Formula & Symmetry & System & Method & Remark & Result & measured \\
\hline
Pb2GeBr6 & P-31m & sheet, 1 layer & rVV10 & - & VBM depth below vacuum 6.95 eV & - \\
(100)-oriented CuMoTi₆ surface & #139 & 6.4 Å thick & DFT-r2SCAN & - & work function 4.12 eV & - \\
GaTi₂C MAX phase & - & Hf_Ti, 1 in every 16 substituted & HSE12 & - & electronic density of states near the Fermi level (within about 0.4 eV) 0.232 states/eV per atom & - \\
orthorhombic Al₆Mn & - & In_Al (site 1 of 3), 1 in every 24 substituted & DFT-HSE06 & - & electronic density of states near the Fermi level (within about 0.4 eV) 0.220 states/eV per atom & - \\
(112̄0)-oriented PdSrP surface & #187 & 10.2 Å thick & r2SCAN+D3(BJ)-ATM+SOC & - & E_surf 1.28 J/m² & - \\
CoRuMo₂Ta₄ & #166 & Vac_Ta⁰ (next to 1 Co, 4 Mo and 3 Ru), 32-atom supercell & PBEsol+DMFT & - & largest long-lived d-shell local moment in the paramagnetic state 0.521 μB; largest unscreened (instantaneous) d-shell local moment 1.690 μB & - \\
NbLaCa₂O₆ & #12 & - & DFT-HSE06 & - & a-axis length 9.943 Å; b-axis length 5.894 Å; lattice parameter c 5.785 Å; mass per unit volume 4.763 g/cc; average nearest-neighbor distance 2.097 Å; average distance from Ca to its 5 nearest neighbors 2.390 Å & - \\
ilmenite-type SnCaO₃ & - & - & LMBJ & - & theoretical largest eigenvalue gap in the neighborhood of the Fermi level 5.296 eV; theoretical energy gap between occupied and unoccupied states 5.296 eV & band gap 4.4 eV (powder, optical absorption) \\
(112̄0)-oriented CsGeSbBr₆ surface & #149 & 10.8 Å thick & HSEsol & - & VBM depth below vacuum 6.76 eV & - \\
InBi₂S₄Cl & #12 & - & DFT-PBEsol & - & volume per atom 22.7 Å³ per atom & - \\
Sn₂Sr₃O₇ & #63 & Rb_Sr (5-fold site), 1 in every 6 substituted & DFT-PBEsol & - & theoretical largest eigenvalue gap in the neighborhood of the Fermi level 2.159 eV; theoretical energy gap between occupied and unoccupied states 0.000 eV & - \\
(112̄0)-oriented Hf₂CN₄ surface & #164 & 7.0 Å thick & optB88-vdW & - & VBM depth below vacuum 5.25 eV & - \\
Zn₃HgSeTe₃ & #156 & Sb_Te (next to 1 Hg and 3 Zn), 1 in every 12 substituted & PET-MAD-S 1.6+D3(BJ) (machine-learned potential) & - & ΔE_sub 1.16 eV & - \\
(100)-oriented NaCsPo surface & #129 & 8.0 Å thick & DFT-PBEsol & - & VBM depth below vacuum 3.80 eV & - \\
honeycomb IrLi₂O₃ & - & - & DFT-HSE06 & - & theoretical minimum direct band gap 1.540 eV & band gap 0.34 eV (optical conductivity onset) \\
AlInPAs & #24 & Fᵢ⁰, 32-atom supercell, elemental reference states & DFT-HSE06 & doubtful: it includes the strain energy of another functional's geometry & E_form -1.58 eV & - \\
CrMo₃Ta₂C₆ & #156 & Si_C (site 1 of 6), 1 in every 24 substituted & DFT-HSE06 & - & ΔE_sub 3.04 eV & - \\
Nb5Te4 & I4/m & (110) surface, 21.8 Å film & HSEsol & - & electronic density of states near the Fermi level (within about 0.2 eV) 0.423 states/eV per atom & - \\
(110)-oriented Ni₂Zr₃Sc₂ surface & #12 & 9.3 Å thick & DFT-HSE06 & - & work function 3.65 eV & - \\
AgPd₁₄Nb & #123 & Fe_Pd (site 1 of 5), 1 in every 28 substituted & DFT-HSE06 & - & electronic density of states near the Fermi level (within about 0.4 eV) 0.549 states/eV per atom; spin polarization near E_F -23.34 %; cell spin magnetic moment 5.729 μB; largest single-site spin moment (m_max) 3.913 μB & - \\
CuCoRhIr & #156 & - & DFT-PBEsol & - & longitudinal sound velocity v_l (polycrystalline) 5.408 km s⁻¹; transverse elastic wave velocity in the polycrystal 2.837 km s⁻¹; Θ_D (elastic) 405.4 K & - \\
NbTe₂ & #187 & atomically thin sheet, 3L & HSE06+D3(BJ) & - & electronic density of states near the Fermi level (within about 0.2 eV) 0.784 states/eV per atom & - \\
ReTa₂S₅Se & #8 & - & r2SCAN+D3(BJ) & - & theoretical band gap 0.00 eV & - \\
(010)-oriented Ba₂GeO₂S₂ surface & #11 & 12.2 Å thick & DFT-r2SCAN & - & VBM depth below vacuum 5.87 eV & - \\
Zr₃HfS₈ & #8 & - & PET-OMAD-S+D3(BJ) (machine-learned potential) & - & volume per atom 20.7 Å³ per atom & - \\
Ag₂PtPdK₁₀O₄ & #139 & - & DFT-r2SCAN & doubtful: the gap is so narrow that the bands may be crossed or inverted & theoretical band gap 0.12 eV & - \\
ZnCd₃Se₃Te & #160 & Se_Te⁰, 32-atom supercell, elemental reference states & DFT (LDA) & doubtful: it includes the strain energy of another functional's geometry & E_form -0.39 eV & - \\
(001)-oriented NiVGe surface & #11 & 13.4 Å thick & DFT-r2SCAN & - & work function 4.49 eV & - \\
(101̄0)-oriented Rh₂RuZr₃ surface & #164 & 11.9 Å thick & DFT-PBEsol & - & electronic density of states near the Fermi level (within about 0.2 eV) 0.821 states/eV per atom & - \\
LaSrF₅ & #15 & - & SevenNet-0 (machine-learned potential) & - & volume per atom 15.6 Å³ per atom & - \\
(001)-oriented PdTeI surface & #131 & 11.2 Å thick & rMS-RPBEl & - & electron affinity 5.20 eV & - \\
VKN₂ & #141 & - & DFT-r2SCAN & - & volume per atom 17.3 Å³ per atom & - \\